Q: What does PBE+U give for FeNb2VO8 (space group Imm2)?
A: The lattice constant a is 6.723 Å, the lattice constant b is 6.728 Å and the lattice constant c is 6.164 Å.

Q: What does GGA-PBEsol give for a free-standing 2D crystal of Sb2 Se1 Te2?
A: The lattice constant a is 4.155 Å, the mean distance to the nearest neighbour is 2.936 Å, the height between the outermost atoms is 7.226 Å, the shortest distance from Te to its first shell of neighbours is 2.971 Å and the longest distance from Te to its first shell of neighbours is 3.131 Å.

Task: estimate the r²SCAN result for a free-standing 2D crystal of ordered W0.5Mo0.5Se0.75S0.25Te.
Answer: lattice constant a 6.840 Å, lattice constant b 11.85 Å, mean distance to the nearest neighbour 2.556 Å, height between the outermost atoms 3.515 Å, shortest distance from Te to its first shell of neighbours 2.707 Å and longest distance from Te to its first shell of neighbours 2.722 Å

Task: estimate the GGA-PBE result for zincblende BeS.
Answer: lattice constant a 4.877 Å, density 2.352 g/cm³, mean distance to the nearest neighbour 2.112 Å, shortest distance from Be to its first shell of neighbours 2.112 Å and longest distance from Be to its first shell of neighbours 2.112 Å
When BeS (F-43m) is measured, a = 4.863 Å (zinc blende, 298 K, X-ray diffraction) and the density is 2.36 g/cm³ (cubic, 298 K).

Task: estimate the PBE+D3(BJ) result for Zn2PI (space group P3m1).
Answer: lattice constant a 4.043 Å, lattice constant c 7.144 Å, density 4.739 g/cm³ and mean distance to the nearest neighbour 2.408 Å

Task: estimate the GGA-PBE result for β-Mo2N.
Answer: lattice constant a 4.252 Å, lattice constant c 8.016 Å, density 9.436 g/cm³, mean distance to the nearest neighbour 2.092 Å, shortest distance from Mo to its first shell of neighbours 2.092 Å and longest distance from Mo to its first shell of neighbours 2.128 Å
Experiment gives it a = 4.2, c = 8 Å (diffraction) and a density of 9.3 g/cm³ (β, tetragonal).

Q: What does PBE+U give for bismuth manganese iron oxide (Bi4MnFe7O18) (space group P1, triclinic)?
A: The lattice constant a is 6.097 Å, the lattice constant b is 8.105 Å and the lattice constant c is 8.647 Å.

Q: What does GGA-PBEsol give for t-ZrO2 (biaxial ε∥ = +2.4%, (001) plane)?
A: The lattice constant a is 3.671 Å, the lattice constant c is 5.132 Å, the density is 5.917 g/cm³, the mean distance to the nearest neighbour is 2.096 Å, the shortest distance from O to its first shell of neighbours is 2.096 Å and the longest distance from O to its first shell of neighbours is 2.096 Å.
When unstrained ZrO2 (P42/nmc) is measured, a = 3.592, c = 5.179 Å (diffraction). When unstrained ZrO2 (tetragonal, P42/nmc) is measured, the density is 6.1 g/cm³.

Task: estimate the PBE+U result for Rb3V2F9 (space group P63/mmc).
Answer: lattice constant a 6.170 Å and lattice constant c 15.10 Å

Q: What does r²SCAN give for Cd3STe2 (space group Cm) (at 2 GPa)?
A: The lattice constant a is 19.14 Å, the lattice constant b is 4.425 Å, the lattice constant c is 8.878 Å, the density is 5.671 g/cm³, the mean distance to the nearest neighbour is 2.636 Å and the shortest distance from S to its first shell of neighbours is 2.524 Å.

Q: What does r²SCAN give for C1 N2 Nb1 W2 (space group P3m1, trigonal) (external pressure of 2 GPa)?
A: The lattice constant a is 3.088 Å, the lattice constant c is 18.10 Å, the density is 11.12 g/cm³ and the mean distance to the nearest neighbour is 1.962 Å.

Task: estimate the GGA-PBE result for ruthenium cobalt platinum silicide (RuCoPtSi6) (space group Imm2, orthorhombic).
Answer: lattice constant a 3.877 Å, density 6.572 g/cm³ and mean distance to the nearest neighbour 2.360 Å